Simulation summary

compound, space group, case, theory, result, experiment
A15 V3Ga, Pm-3n, "+3% biaxial strain in the (001) plane, other dimensions held", PBEsol, frequency of the lowest Γ-point optical mode (negative values denote imaginary frequencies) 35.41 cm^-1, -
Ni₂B (dinickel boride), I4/mcm, ε_biax = +2% in the (001) plane, r2SCAN, frequency of the lowest Γ-point optical mode (negative values denote imaginary frequencies) 143.5 cm^-1, -
Zr₃S₂Se₄, P-3m1, -, r2SCAN+D3(BJ), frequency of the lowest Γ-point optical mode (negative values denote imaginary frequencies) 22.51 cm^-1, -
Cu2HgSiSSe3, Cm, -, PET-OMAD-S (machine-learned potential), frequency of the lowest Γ-point optical mode (negative values denote imaginary frequencies) 32.94 cm^-1, -
FeNi2HgN, P4/mmm, on the lattice of FeNi2ZnN, r2SCAN, frequency of the lowest Γ-point optical mode (negative values denote imaginary frequencies) 144.1 cm^-1, -
hexagonal diamond silicon, P6₃/mmc, strained +3% in shear between [1-100] and [0001], modified Tersoff (force field), frequency of the lowest Γ-point optical mode (negative values denote imaginary frequencies) 177.7 cm^-1, -
α-PbO2-type GeO2, Pbcn, -, PBEsol, frequency of the lowest Γ-point optical mode (negative values denote imaginary frequencies) 189.1 cm^-1; lattice thermal conductivity (κ_xx + κ_yy + κ_zz)/3 at 300 K 25.96 W m⁻¹ K⁻¹; direction-averaged lattice contribution to the thermal conductivity at 300 K with every element isotopically pure 26.85 W m⁻¹ K⁻¹, "GeO2 (P42/mnm): thermal conductivity 52.9 W/(m K) (film, 1100 nm, along c, 300 K, time-domain thermoreflectance)"
Ta₂MoZn intermetallic, P4/mmm, -, PET-MAD-S 1.6 (machine-learned potential), frequency of the lowest Γ-point optical mode (negative values denote imaginary frequencies) 98.36 cm^-1, -